DFT results

compound  symmetry  case  functional  remark  result  lab value
PdCuZnAl  -  (110) film, about 11 Å thick  HSEsol  -  DOS near EF (about ±0.2 eV) 0.269 states/eV per atom  -
Ta2MnFe  P4/mmm  Cu substituting for Mn, site fraction 1/8  DFT (PBEsol)  -  DOS near EF (about ±0.4 eV) 0.706 states/eV per atom; spin polarisation near the Fermi level 36.19 %; total spin moment ms of the cell 5.994 μB; maximum site-projected spin moment 1.026 μB  -
Hf3TiN4  C2/m  O substituting for N (site 1 of 5), 1 in 24  DFT (LDA)  doubtful: it includes the strain energy of another functional's geometry  ΔE_sub -1.37 eV  -
8H-carborundum  -  -  AM05  -  calculated width of the largest electronic gap close to EF 1.628 eV; calculated HOMO-LUMO energy gap ΔEHL 1.628 eV  band gap = 2.86 eV (8H, indirect, exciton gap)
ScTa2Ru  Immm  (010) surface, 9.0 Å film  DFT (LDA)  -  DOS near EF (about ±0.2 eV) 0.899 states/eV per atom  -
(010)-oriented Sn6AsTe3S2 surface  C2/m  film thickness 6.4 Å  DFT (PBEsol)  -  electron work function 4.39 eV  -
RaAgPoF  P4/nmm  -  DFT (r2SCAN)  -  cell volume per atom 27.7 Å³ per atom  -
CrWB8  Pmmm  -  DFT (r2SCAN)  -  density 6.695 g/cm³; average nearest-neighbour interatomic distance 1.842 angstrom; unit-cell parameter a 2.918 angstrom; b 4.875 angstrom; c lattice constant 5.620 angstrom; mean Cr–neighbor distance (12 nearest neighbors) 2.189 angstrom  -
Pd3AuSn2Sb6  R-3  Ag substituting for Pd, 1 in 6  hybrid DFT (HSE06)  -  DOS near EF (about ±0.4 eV) 0.361 states/eV per atom  -
BaSrCoVO6  F-43m  -  DFT (r2SCAN)  -  calculated Eg 0.80 eV  -
AgLaO2  R-3m  -  hybrid DFT (HSE06)  -  B0 98 GPa  -
ZrTa2SiC4  P3m1  Y substituting for Zr, site fraction 1/4  SCAN+rVV10  doubtful: it includes the strain energy of another functional's geometry  ΔE_sub 0.65 eV  -
Zr3PdAu2Zn3  P-62m  -  DFT (PBEsol)  -  wavenumber of the lowest-lying optical phonon at the Brillouin zone centre (negative if imaginary) 87.28 cm⁻¹  -
NbCoTe2  P3m1  sheet, 1 layer  TM  doubtful: it includes the strain energy of another functional's geometry  formation energy per atom -0.40 eV atom⁻¹  -
full-Heusler Co2FeSi  -  -  DFT (PBEsol)  -  unit-cell parameter a 5.544 angstrom; density 7.864 g/cm³; average nearest-neighbour interatomic distance 2.401 angstrom; mean Si–neighbor distance (8 nearest neighbors) 2.401 angstrom  a = 5.66 Å (full-Heusler L2_1)
(10-10)-oriented D019 Ti3Sn surface  -  film thickness 10.1 Å  HSEsol  doubtful: it includes the strain energy of another functional's geometry  surface energy 1.90 J/m^2  -